{"formula": "ordered PbSe0.375S0.125Te0.5", "sg": "R-3m, No. 166", "xc": "MACE-MPA-0 (machine-learned potential)", "elastic Debye temperature [K]": 172.5}
{"formula": "Ga4Al2PAs5", "sg": "P3m1, No. 156", "case": "point defect Ti_Ga (site 4 of 4), 1 in 12", "xc": "DFT-PBEsol", "net spin moment of the cell [μB]": 0.998, "largest spin moment on one atom [μB]": 0.706}
{"formula": "β-FeB", "sg": "Pnma", "measured": "ordered moment 1.1 μB (for Fe, 4 K, magnetisation)", "xc": "DFT (r2SCAN)", "density of states within about 0.2 eV of the Fermi level [states/eV per atom]": 0.592, "spin polarisation near the Fermi level [%]": -36.10, "largest spin moment on one atom [μB]": 1.957}
{"formula": "CoNi2Si6", "sg": "P-3m1, No. 164", "case": "point defect Fe_Ni, 12.5% Fe", "xc": "DFT-PBEsol", "lattice constant a [Å]": 3.777, "lattice constant c [Å]": 9.249, "mean distance from the doped site to its 8 nearest neighbours [Å]": 2.289, "change in volume per atom [%]": -0.209}
{"formula": "(11-20) Ga2NP surface", "sg": "P3m1, No. 156", "case": "7.0 Å film", "xc": "DFT (r2SCAN)", "ionization potential [eV]": 5.5}
{"formula": "Ir2ZnB2", "sg": "I4/mmm, No. 139", "measured": "volume 11.08 Å³/atom (diffraction)", "xc": "DFT-PBE", "volume [Å³ per atom]": 11}
{"formula": "ScCo2Si2", "sg": "I4/mmm", "xc": "DFT-PBE", "remark": "doubtful: it includes the strain energy of another functional's geometry", "energy of formation [eV per atom]": -0.8}
{"formula": "(11-20) ordered NaLiTe0.5Se0.5 surface", "sg": "R3m, No. 160", "case": "9.4 Å film", "xc": "PBEsol+D3(BJ)", "ionization potential [eV]": 4.5}
{"formula": "(110) CsCl-type HfOs surface", "case": "11.4 Å film", "xc": "MACE-MPA-0 (machine-learned potential)", "surface energy [J/m²]": 2.2}
{"formula": "ScCoSi", "sg": "Pnma", "case": "(010) surface, 8.0 Å film", "xc": "MACE-MPA-0 (machine-learned potential)", "surface energy [J/m²]": 2.0}
{"formula": "4H-GeC", "case": "under -2% of biaxial strain in the (0001) plane", "xc": "MS2", "computed widest gap near the Fermi level [eV]": 2.131, "computed gap between filled and empty levels [eV]": 2.131}
{"formula": "(11-20) wurtzite MgTe surface", "sg": "P63mc, No. 186", "case": "9.2 Å film", "measured": "bulk MgTe (β, wurtzite, P63mc): band gap 3.49 eV (direct)", "xc": "DFT (LDA)", "computed smallest direct gap [eV]": 2.498}
{"formula": "YPtGa3", "sg": "I-4m2, No. 119", "case": "neutral point defect V_Pt, 25-atom cell", "xc": "r2SCAN+D3(BJ)-ATM", "density of states within about 0.4 eV of the Fermi level [states/eV per atom]": 0.363}
{"formula": "(11-20) MgCu3 surface", "sg": "R-3m, No. 166", "case": "8.1 Å film", "xc": "DFT-PBEsol", "work function [eV]": 3.7}
{"formula": "(110) FeCoPd2 surface", "sg": "Pmmm, No. 47", "case": "8.7 Å film", "xc": "DFT (LDA)", "work function [eV]": 5.3}
{"formula": "SnSi2Ge3", "sg": "P3m1", "xc": "DFT-PBEsol", "remark": "doubtful: it includes the strain energy of another functional's geometry", "energy of formation [eV per atom]": 0.1}
{"formula": "tetragonal SiS2", "sg": "I-42d", "case": "(110) surface, 12.0 Å film", "xc": "PBE+D3", "electron affinity [eV]": 4.1}
{"formula": "(10-10) FePd surface", "sg": "P63/mmc, No. 194", "case": "4.6 Å film", "xc": "DFT-PBEsol", "net moment [μB per atom]": 1.7}
{"formula": "TaNbWC3", "sg": "I4mm", "xc": "DFT (LDA)", "lattice constant a [Å]": 3.097, "lattice constant c [Å]": 13.11}
{"formula": "C40 TaSi2", "sg": "P6222, No. 180", "measured": "a = 4.77, c = 6.55 Å, density 9140 kg/m³ (C40)", "xc": "DFT-PBE", "lattice constant a [Å]": 4.807, "lattice constant c [Å]": 6.595, "density [g/cm³]": 8.948, "mean distance to the nearest neighbour [Å]": 2.583, "mean distance from Ta to its 10 nearest neighbours [Å]": 2.713}
{"formula": "CaPd2As2", "case": "film with its surfaces parallel to the (100) planes, about 9 Å thick (on the ordered crystal's own axes)", "xc": "DFT (r2SCAN)", "remark": "doubtful", "density of states within about 0.2 eV of the Fermi level [states/eV per atom]": 0.393}
{"formula": "ordered InBr0.5Cl0.5", "case": "2D slab", "xc": "rSCAN", "remark": "doubtful: it includes the strain energy of another functional's geometry", "energy of mixing from InCl and InBr as such sheets [meV/atom]": 8.543}
{"formula": "Al4P3As", "sg": "Cm", "case": "(010) surface, 7.8 Å film", "xc": "DFT-PBEsol", "electron affinity [eV]": 4.5}
{"formula": "(001) FeSb2 surface", "sg": "Pnnm, No. 58", "case": "6.6 Å film", "xc": "DFT-PBE", "surface energy [J/m²]": 1.0}